Simulation summary

When HfMgS6Sc2 in No. 146 is calculated with HSE06, the calculated E_g (direct) is 2.85 eV, the calculated band gap with SOC is 2.60 eV and the calculated lowest direct bandgap including spin-orbit interaction is 2.82 eV. When Ac3PaP2N8 in P-3m1 is calculated with HSE06, the calculated E_g (direct) is 3.06 eV, the calculated band gap with SOC is 2.89 eV and the calculated lowest direct bandgap including spin-orbit interaction is 2.91 eV. We ran r2SCAN+rVV10 on CaCl8HfLi2 in No. 2 and found that its calculated E_g (direct) is 4.11 eV and its calculated band gap with SOC is 3.97 eV. When Sm3BiO7 in Cmcm is calculated with HSE06 (remark: 4f levels left out), the calculated E_g (direct) is 2.95 eV, the calculated band gap with SOC is 2.70 eV and the calculated lowest direct bandgap including spin-orbit interaction is 2.96 eV. When Ba2NpSe4 in Pbam is calculated with HSE06, the calculated E_g (direct) is 2.06 eV. When BaV2O6 in P-31m is calculated with r2SCAN, the calculated E_g (direct) is 2.06 eV. When Ac3NpRb3S8 in No. 166 is calculated with HSE06, the calculated E_g (direct) is 2.96 eV. We ran HSE06 on AgOP2Y2 in No. 12 and found that its calculated E_g (direct) is 0.43 eV, its calculated band gap with SOC is 0.34 eV and its calculated lowest direct bandgap including spin-orbit interaction is 0.43 eV. When Cu2PaRa2Se5 in No. 12 is calculated with r2SCAN+rVV10, the calculated E_g (direct) is 0.08 eV and the calculated band gap with SOC is 0.00 eV. We ran HSE06 on Sr2BiIrO6 in R-3 and found that its calculated E_g (direct) is 1.34 eV. When dilithium peroxide (Li2O2) in No. 160 is calculated with HSE06, the calculated E_g (direct) is 4.18 eV and the calculated band gap with SOC is 4.16 eV. In experiments on Li2O2 (P63/mmc), the optical gap is 3.0 eV (powder, 295 K, UV/Vis diffuse reflectance). We ran r2SCAN+rVV10 on BeI4Li2 in No. 121 and found that its calculated E_g (direct) is 4.75 eV and its calculated band gap with SOC is 4.42 eV. When Br8Co2NaRb3 in No. 164 is calculated with HSE06, the calculated E_g (direct) is 4.16 eV. We ran HSE06 on Cm(BF4)3 in P63/m and found that its calculated E_g (direct) is 8.62 eV and its calculated band gap with SOC is 6.88 eV. We ran HSE06 on Cr2Eu2O7 in No. 12 and found that its calculated E_g (direct) is 1.07 eV. When Li2HP3O9 in P1 is calculated with HSE06, the calculated E_g (direct) is 7.87 eV and the calculated band gap with SOC is 7.84 eV. When F2HgRb in No. 6 is calculated with HSE06, the calculated E_g (direct) is 4.12 eV, the calculated band gap with SOC is 3.11 eV and the calculated lowest direct bandgap including spin-orbit interaction is 4.13 eV. When C12H19Ga in No. 2 is calculated with HSE06, the calculated E_g (direct) is 4.67 eV and the calculated band gap with SOC is 4.66 eV. We ran HSE06 on CaO3Re in No. 44 and found that its calculated E_g (direct) is 2.32 eV, its calculated band gap with SOC is 2.26 eV and its calculated lowest direct bandgap including spin-orbit interaction is 2.26 eV. We ran HSE06 on AsCs2CuO4 in No. 11 and found that its calculated E_g (direct) is 3.73 eV and its calculated band gap with SOC is 3.72 eV. When LiO12SbTe3 in No. 3 is calculated with HSE06, the calculated E_g (direct) is 3.47 eV, the calculated band gap with SOC is 3.48 eV and the calculated lowest direct bandgap including spin-orbit interaction is 3.48 eV. When AlCoF6Fr in No. 74 is calculated with HSE06, the calculated E_g (direct) is 5.18 eV and the calculated band gap with SOC is 5.17 eV. When CsI4KSn in No. 107 is calculated with HSE06, the calculated E_g (direct) is 1.22 eV, the calculated band gap with SOC is 0.99 eV and the calculated lowest direct bandgap including spin-orbit interaction is 0.99 eV. When Ba3Br8Eu in No. 139 is calculated with HSE06, the calculated E_g (direct) is 3.78 eV. We ran r2SCAN on Li2PaRuO6 in R-3 and found that its calculated E_g (direct) is 1.34 eV and its calculated band gap with SOC is 1.08 eV. We ran HSE06 on SeTe in No. 1 and found that its calculated E_g (direct) is 1.09 eV, its calculated band gap with SOC is 0.86 eV and its calculated lowest direct bandgap including spin-orbit interaction is 0.91 eV. When Se0.5Te0.5 (alloy, P3121) is measured, the optical gap is 0.75 eV (approximate, nominal composition, optical absorption). When Mg2MoO6Ta in No. 11 is calculated with HSE06, the calculated E_g (direct) is 2.55 eV. We ran HSE06 on O6OsSr2Zn double perovskite and found that its calculated E_g (direct) is 0.48 eV. When AgAlCd2Te4 in No. 121 is calculated with GW (G0W0@r2SCAN), the calculated E_g (direct) is 2.01 eV, the Z(VBM) is 0.78, the renormalisation factor Z at the conduction-band minimum is 0.80, the calculated band gap with SOC is 1.81 eV and the calculated lowest direct bandgap including spin-orbit interaction is 1.81 eV. We ran HSE06 on PdCm2O4 in No. 64 and found that its calculated E_g (direct) is 1.33 eV. We ran HSE06 on K2BaCdAs2 in Pmc21 and found that its calculated E_g (direct) is 0.79 eV and its calculated band gap with SOC is 0.73 eV. When KIn2PuBr6 in R3 is calculated with HSE06, the calculated E_g (direct) is 2.91 eV.